Pt3Se8Sn (C2/m) (+1% equibiaxial strain in (100)) was studied in PBE+D3(BJ), where its a-axis lattice constant equals 20.97 Å, its b-axis length equals 3.838 Å, its cell parameter along the c axis equals 6.641 Å, its calculated density equals 8.740 g/cc, its mean nearest-neighbour distance equals 2.555 Å and its shortest bond length from Se to its first coordination sphere equals 2.535 Å.
Pb7Bi2VO12 (C2) was studied in PBE+U, where its a-axis lattice constant equals 11.68 Å, its b-axis length equals 13.21 Å, its cell parameter along the c axis equals 6.312 Å and its lattice angle β of the conventional cell equals 101.2 deg.
Within r2SCAN, Mo5W3 (Cmm2) is found to have an a-axis lattice constant of 3.160 Å, a b-axis length of 4.477 Å, a cell parameter along the c axis of 17.87 Å, a calculated density of 13.54 g/cc and a mean nearest-neighbour distance of 2.734 Å.
B33 NiZr (-0.8% equibiaxial strain in (001)) was studied in r2SCAN, where its a-axis lattice constant equals 3.244 Å, its b-axis length equals 9.924 Å, its cell parameter along the c axis equals 4.080 Å, its calculated density equals 7.582 g/cc, its mean nearest-neighbour distance equals 2.644 Å and its shortest bond length from Ni to its first coordination sphere equals 2.624 Å. In the lab, NiZr (Cmcm) shows a = 3.268, b = 9.937, c = 4.101 Å (diffraction, on the paper's own axes).
Within PBEsol, MoO12W3 (I4mm) (-2.4% equibiaxial strain in (001)) is found to have an a-axis lattice constant of 7.344 Å, a cell parameter along the c axis of 8.092 Å, a calculated density of 6.388 g/cc, a mean nearest-neighbour distance of 1.803 Å, a shortest bond length from Mo to its first coordination sphere of 1.719 Å and a longest Mo bond length in the first coordination shell of 1.863 Å.
WMoN2 (P3m1) (+0.75% biaxial strain in the (11-20) plane) was studied in PBE, where its a-axis lattice constant equals 2.949 Å, its cell parameter along the c axis equals 6.403 Å, its calculated density equals 10.69 g/cc, its mean nearest-neighbour distance equals 2.006 Å, its shortest bond length from W to its first coordination sphere equals 1.996 Å and its longest W bond length in the first coordination shell equals 2.085 Å.
Within PBE, cubic gallium monoarsenide (-4.5% [111] uniaxial strain) is found to have an a-axis lattice constant of 5.699 Å, a calculated density of 5.201 g/cc, a mean nearest-neighbour distance of 2.431 Å, a shortest bond length from As to its first coordination sphere of 2.431 Å, a longest As bond length in the first coordination shell of 2.481 Å and an average transverse strain of 0.943 %. In the lab, GaAs (F-43m) shows a = 5.65 Å (unstrained). In the lab, unstrained GaAs (F-43m) shows a density of 5.3 g/cm³ (298 K).
Au7Cu3 (C2) (-3% equibiaxial strain in (100)) was studied in PBE, where its a-axis lattice constant equals 10.30 Å, its b-axis length equals 4.845 Å, its cell parameter along the c axis equals 7.023 Å, its calculated density equals 15.81 g/cc, its mean nearest-neighbour distance equals 2.689 Å and its shortest bond length from Cu to its first coordination sphere equals 2.640 Å.
Within LDA, AlGa3Sb4 (Amm2) (+2% [010] uniaxial strain) is found to have an a-axis lattice constant of 4.300 Å, a b-axis length of 8.769 Å, a cell parameter along the c axis of 12.02 Å, a calculated density of 5.300 g/cc, a mean nearest-neighbour distance of 2.633 Å and a shortest bond length from Ga to its first coordination sphere of 2.629 Å.
Within PBE, Fe12Ni9Si6Ti2 (Fm-3m) is found to have an a-axis lattice constant of 11.19 Å.
MoSeTe (P-3m1) was studied in rev-vdW-DF2, where its a-axis lattice constant equals 3.419 Å, its cell parameter along the c axis equals 13.57 Å, its calculated density equals 7.314 g/cc and its mean nearest-neighbour distance equals 2.611 Å.
copper chromium disulfide (R3m) (-2% equibiaxial strain in (0001)) was studied in PBEsol, where its a-axis lattice constant equals 3.393 Å, its cell parameter along the c axis equals 18.39 Å, its calculated density equals 4.881 g/cc, its mean nearest-neighbour distance equals 2.252 Å, its shortest bond length from S to its first coordination sphere equals 2.178 Å and its longest S bond length in the first coordination shell equals 2.433 Å. Experiment gives unstrained CuCrS2 (layered rhombohedral, ordered, R3m) a = 3.48, c = 18.689 Å (hexagonal setting, powder X-ray diffraction).
Within PBE+U, BaLa2MnO5 (I4/mcm) is found to have an a-axis lattice constant of 6.956 Å and a cell parameter along the c axis of 11.93 Å.
Within PBE, delafossite CuAlO2 (R-3m) (-1.2% biaxial strain in the (0001) plane) is found to have an a-axis lattice constant of 2.847 Å, a cell parameter along the c axis of 17.18 Å, a calculated density of 5.059 g/cc, a mean nearest-neighbour distance of 1.893 Å, a shortest bond length from Al to its first coordination sphere of 1.913 Å and a longest Al bond length in the first coordination shell of 1.913 Å. In the lab, unstrained CuAlO2 (delafossite, R-3m) shows a = 2.857, c = 16.939 Å. In the lab, unstrained CuAlO2 (rhombohedral, R-3m) shows a density of 5.104 g/cm³ (X-ray).
MoS4Sn (Cmmm) was studied in r2SCAN, where its a-axis lattice constant equals 8.047 Å, its b-axis length equals 8.129 Å, its cell parameter along the c axis equals 3.881 Å, its calculated density equals 4.486 g/cc, its mean nearest-neighbour distance equals 2.425 Å and its shortest bond length from S to its first coordination sphere equals 2.378 Å.
In2GaP3 (P3m1) was studied in PBEsol, where its a-axis lattice constant equals 4.053 Å, its cell parameter along the c axis equals 19.91 Å, its calculated density equals 4.600 g/cc and its mean nearest-neighbour distance equals 2.446 Å.
Within PBEsol, perovskite strontium ferrate(IV) is found to have an a-axis lattice constant of 3.796 Å, a calculated density of 5.814 g/cc and a mean nearest-neighbour distance of 2.055 Å. In the lab, it shows a = 3.85 Å and a density of 5.488 g/cm³ (perovskite, from unit-cell volume).
S3SeSn2 (P3m1) (under 1.5 GPa pressure) was studied in r2SCAN+D3(BJ), where its a-axis lattice constant equals 3.597 Å, its cell parameter along the c axis equals 12.05 Å, its calculated density equals 5.072 g/cc, its mean nearest-neighbour distance equals 2.629 Å and its average distance from the Sn site to its 6 nearest neighbors equals 2.637 Å.
Within PBE, tin(IV) oxide (Fd-3m) is found to have an a-axis lattice constant of 8.915 Å, a calculated density of 2.825 g/cc, a mean nearest-neighbour distance of 1.930 Å and a shortest Sn nearest-neighbor distance of 1.930 Å. In the lab, SnO2 (tetragonal, P42/mnm) shows a density of 6.85 g/cm³ (298 K).
Al2GaInP4 (P3m1) (P3m1 ordering, 40% unlike pairs) was studied in PBEsol, where its a-axis lattice constant equals 3.922 Å, its cell parameter along the c axis equals 12.93 Å, its calculated density equals 3.494 g/cc and its mean nearest-neighbour distance equals 2.385 Å.
Within r2SCAN, BaNbO3 (Pm-3m) (under 20 GPa pressure) is found to have an a-axis lattice constant of 3.980 Å, a calculated density of 7.331 g/cc, a mean nearest-neighbour distance of 2.155 Å and an average distance from the Ba site to its 12 nearest neighbors of 2.814 Å. In experiments on BaNbO3 (perovskite, Pm-3m) at ambient pressure, a = 4.085 Å (first of two samples, powder diffraction).
Ge3Sn (P-4m2) was studied in PBE, where its a-axis lattice constant equals 4.231 Å, its cell parameter along the c axis equals 6.008 Å, its calculated density equals 5.197 g/cc, its mean nearest-neighbour distance equals 2.567 Å, its shortest bond length from Ge to its first coordination sphere equals 2.537 Å and its longest Ge bond length in the first coordination shell equals 2.654 Å.
TiAl2 (Cmmm) (-1% uniaxial strain along [010]) was studied in PBE, where its a-axis lattice constant equals 3.942 Å, its b-axis length equals 12.03 Å, its cell parameter along the c axis equals 4.017 Å, its calculated density equals 3.550 g/cc, its mean nearest-neighbour distance equals 2.724 Å and its shortest bond length from Ti to its first coordination sphere equals 2.724 Å. When TiAl2 (Cmmm) is measured, a = 3.959, b = 12.094, c = 4.032 Å (diffraction, on the paper's own axes). When unstrained TiAl2 (I41/amd) is measured, the density is 3.512 g/cm³ (X-ray density).
Si2GeSn (P3m1) (+0.8% biaxial strain in the (11-20) plane) was studied in r2SCAN, where its a-axis lattice constant equals 4.053 Å, its cell parameter along the c axis equals 13.66 Å, its calculated density equals 4.260 g/cc, its mean nearest-neighbour distance equals 2.475 Å, its shortest bond length from Sn to its first coordination sphere equals 2.587 Å and its longest Sn bond length in the first coordination shell equals 2.713 Å.